formula & symmetry & functional & remark & volume [Å3/atom] & experiment \\
\hline
half-Heusler ZrNiSn & F-43m & B3LYP & - & 19.6 & volume = 19.04 Å³/atom (diffraction) \\
skutterudite Ru$_4$CeP$_{12}$ & - & optB88-vdW & - & 15.8 & - \\
Nb$_2$Tl$_4$S$_{11}$ & No. 2 & BEEF-vdW & - & 29.3 & volume = 25.44 Å³/atom (diffraction) \\
ThMn12-type Be$_{12}$Ti & - & vdW-DF2 & - & 8.5 & - \\
B2 PtSc & No. 221 & MACE-MPA-0 (a learned potential that was trained on PBE), at its own relaxed structure and not DFT's & - & 17.9 & volume = 17.45 Å³/atom (diffraction) \\
InCsCl$_3$ & No. 87 & SCAN & - & 32.0 & - \\
MnNi & P4/mmm & r2SCAN & - & 12.4 & volume = 11.89 Å³/atom (diffraction) \\
spinel CdTm$_2$S$_4$ & - & revPBE & - & 25.6 & - \\
1T-VCl$_2$ & - & revPBE & it relaxed far from the starting structure & 30.3 & - \\
chalcopyrite GaCuS$_2$ & No. 122 & r2SCAN & - & 18.6 & volume = 18.72 Å³/atom (diffraction) \\
CsB$_3$O$_5$ & No. 19 & rev-vdW-DF2 & - & 13.5 & volume = 13.35 Å³/atom (diffraction) \\
In4Te3 & Pnnm & r²SCAN+D3 & - & 32.2 & volume = 31.62 Å³/atom (diffraction) \\
half-Heusler SnPtTi & - & PET-OMATPES (a learned potential that was trained on r²SCAN), at its own relaxed structure and not DFT's & - & 19.8 & volume = 19.48 Å³/atom (diffraction) \\
SnCdTl$_2$Se$_4$ & No. 121 & vdW-DF3-opt2 & - & 27.9 & - \\
IrS$_2$ & No. 62 & RPBE & - & 17.5 & volume = 16.54 Å³/atom (diffraction) \\
NaInO2 & R-3m & PBE & - & 12.9 & - \\